Task: estimate the PBE+D3(BJ) result for a sheet of ordered W0.5Mo0.5O2 (No. 8) (1 monolayer).
Answer: ionization potential (IP) 6.57 eV

Task: estimate the optB88-vdW result for the (10-10) surface of CoNi (R-3m) (4.2 Å film).
Answer: near-Fermi-level density of states (DOS, window half-width ≈ 0.2 eV) 1.461 states/eV per atom, spin polarisation of the electronic states near the Fermi level -79.60 % and largest atomic spin magnetic moment 1.864 Bohr magnetons

Task: estimate the DFT (PBE) result for a (110) film of indium monophosphide (film thickness ~8 Å).
Answer: ionization potential (IP) 5.16 eV

Q: What does hybrid DFT (HSE06) give for the (010) surface plane of ordered Si0.5Ge0.5 (No. 38) (hydrogen-terminated film, 9.9 Å thick)?
A: The calculated lowest direct bandgap is 1.667 eV.

Task: estimate the DFT (PBEsol) result for vanadium replacing W (site 1 of 2) in WSnO5 (No. 6) (site fraction 1/4) (remark: doubtful: the moment doesn't fit the electron count, so bands are partly filled on this k-mesh).
Answer: net spin magnetization integrated over the cell 0.883 Bohr magnetons and largest atomic spin magnetic moment 0.099 Bohr magnetons

Q: What does PW91 give for AlZnV2 (No. 123) (remark: doubtful)?
A: The average Fermi velocity is 2.778 10⁵ m/s.

Q: What does HSE06@PBE give for In replacing Sn in cotunnite-type tin dichloride (site fraction 1/8)?
A: The calculated largest spacing between adjacent energy levels near the Fermi level is 1.716 eV, the calculated energy separation between the highest filled and lowest empty states is 0.942 eV, the net spin magnetization integrated over the cell is 1 Bohr magnetons and the largest atomic spin magnetic moment is 0.269 Bohr magnetons.
Experiment gives undoped SnCl2 (Pnma) a band gap of 3.9 eV (300 K, diffuse reflectance).

Task: estimate the DFT (PBE) result for the (11-20) surface plane of ordered AlP0.6As0.4 (No. 160) (film thickness 5.9 Å).
Answer: E_vac − E_CBM 5.09 eV

Task: estimate the r2SCAN+rVV10 result for a neutral vacant N site (next to 4 Hf and 2 Zr) in ordered Hf0.5Zr0.5N (No. 123) ((001) biaxial strain ε = +1%, 32-atom cell, relative to the pure elements).
Answer: E_f 3.55 eV

Task: estimate the PET-MAD-S 1.6 (machine-learned potential) result for WNb (No. 221).
Answer: G_VRH 57.45 GPa, polycrystalline Young's modulus (Hill) 154.2 GPa, enthalpy of mixing ΔH_mix with respect to pure Im-3m niobium and Im-3m tungsten -11.43 meV per atom, Poisson's ratio νH in the Hill approximation 0.342, aggregate compressional wave velocity VP 4.212 km/s and S-wave velocity of the polycrystalline material 2.064 km/s

Task: estimate the PBE+D3(BJ) result for a sheet of MoNb3S8 (No. 160) (1 monolayer).
Answer: near-Fermi-level density of states (DOS, window half-width ≈ 0.2 eV) 0.661 states/eV per atom

Task: estimate the PET-MAD-S 1.6 (machine-learned potential) result for ordered W0.5Mo0.5Se2 (No. 59) (remark: doubtful: it includes the strain energy of another functional's geometry).
Answer: formation energy -0.66 eV per atom